1. AgLi4Cl5 [R3m], +2% uniaxial strain along [1-100]: GGA-PBEsol (remark: without LO-TO splitting) highest phonon wavenumber at q = 0 (without LO–TO splitting) 414 cm⁻¹
2. c-TiS2: GGA-PBEsol (remark: without LO-TO splitting) highest phonon wavenumber at q = 0 (without LO–TO splitting) 380 cm⁻¹
3. Pt2Ta [Cmcm], +1.5% uniaxial strain along [100], other dimensions held: GGA-PBEsol (remark: without LO-TO splitting) highest phonon wavenumber at q = 0 (without LO–TO splitting) 171 cm⁻¹
4. FeScO3 [R-3c]: GGA-PBEsol (remark: doubtful; without LO-TO splitting) highest phonon wavenumber at q = 0 (without LO–TO splitting) 667 cm⁻¹
5. MoCdSr2O6 [I4/m]: r2SCAN+D3(BJ) (remark: without LO-TO splitting) highest phonon wavenumber at q = 0 (without LO–TO splitting) 813 cm⁻¹
6. Zr2S [P6_3/mmc]: PET-OMAD-S (machine-learned potential) (remark: without LO-TO splitting) highest phonon wavenumber at q = 0 (without LO–TO splitting) 324 cm⁻¹
7. IrCoLuGe2 [I-4m2], -1.5% biaxial strain in the (001) plane: PET-OMat-S (machine-learned potential) (remark: without LO-TO splitting) highest phonon wavenumber at q = 0 (without LO–TO splitting) 299 cm⁻¹
8. GaBr2 [C2/m]: r2SCAN+D3(BJ) (remark: without LO-TO splitting) highest phonon wavenumber at q = 0 (without LO–TO splitting) 319 cm⁻¹
9. ThSe2Cl2 [C2/m], +3% biaxial strain in the (001) plane: r2SCAN+D3(BJ) (remark: without LO-TO splitting) highest phonon wavenumber at q = 0 (without LO–TO splitting) 293 cm⁻¹
10. HgAu2GeTe4 [I-42m]: PET-MAD-S 1.6 (machine-learned potential) (remark: without LO-TO splitting) highest phonon wavenumber at q = 0 (without LO–TO splitting) 201 cm⁻¹
11. Cu2ZnBr4 [P-42m], at 1.5 GPa: r²SCAN (remark: without LO-TO splitting) highest phonon wavenumber at q = 0 (without LO–TO splitting) 215 cm⁻¹
12. Pt2Ir2Ca4C3N [Fmmm]: r²SCAN (remark: without LO-TO splitting) highest phonon wavenumber at q = 0 (without LO–TO splitting) 995 cm⁻¹
13. B-Ta2O5, -0.5% biaxial strain in the (001) plane: GGA-PBEsol (remark: without LO-TO splitting) highest phonon wavenumber at q = 0 (without LO–TO splitting) 946 cm⁻¹
14. PbNiCu2O4 [P2/m], on the lattice of Cu2NiSnO4: GGA-PBEsol (remark: without LO-TO splitting) highest phonon wavenumber at q = 0 (without LO–TO splitting) 712 cm⁻¹
15. ZnMg4S4Te [I-4]: HSE (remark: without LO-TO splitting) highest phonon wavenumber at q = 0 (without LO–TO splitting) 340 cm⁻¹
16. Cs4BeAs2 [R-3m], on the lattice of Cs4BeP2: r²SCAN (remark: without LO-TO splitting) highest phonon wavenumber at q = 0 (without LO–TO splitting) 809 cm⁻¹
17. Cd2HfZn3 [P4/mmm], on the lattice of Mg2HfZn3: r²SCAN (remark: without LO-TO splitting) highest phonon wavenumber at q = 0 (without LO–TO splitting) 172 cm⁻¹
18. CdPbSTe [Cm]: r²SCAN (remark: without LO-TO splitting) highest phonon wavenumber at q = 0 (without LO–TO splitting) 230 cm⁻¹
19. Au2B [Pnnm], on the lattice of Pt2B: PET-OMAD-S (machine-learned potential) (remark: without LO-TO splitting) highest phonon wavenumber at q = 0 (without LO–TO splitting) 631 cm⁻¹
20. GaSrAs [P3m1]: BEEF-vdW (remark: without LO-TO splitting) highest phonon wavenumber at q = 0 (without LO–TO splitting) 187 cm⁻¹
21. AlPd2Y [P6_3/mmc], at 9 GPa: HSE (remark: without LO-TO splitting) highest phonon wavenumber at q = 0 (without LO–TO splitting) 316 cm⁻¹
22. Pt2Pd3 [I4/mmm], +0.5% biaxial strain in the (110) plane: HSE (remark: without LO-TO splitting) highest phonon wavenumber at q = 0 (without LO–TO splitting) 201 cm⁻¹
23. Au2Ta3 [I4/mmm]: HSE (remark: without LO-TO splitting) highest phonon wavenumber at q = 0 (without LO–TO splitting) 186 cm⁻¹
24. half-Heusler CoTiSb [F-43m]: r²SCAN (remark: without LO-TO splitting) highest phonon wavenumber at q = 0 (without LO–TO splitting) 261 cm⁻¹ [lab value: highest zone-centre phonon = 264 cm⁻¹ (half-Heusler, 300 K, Raman spectroscopy)]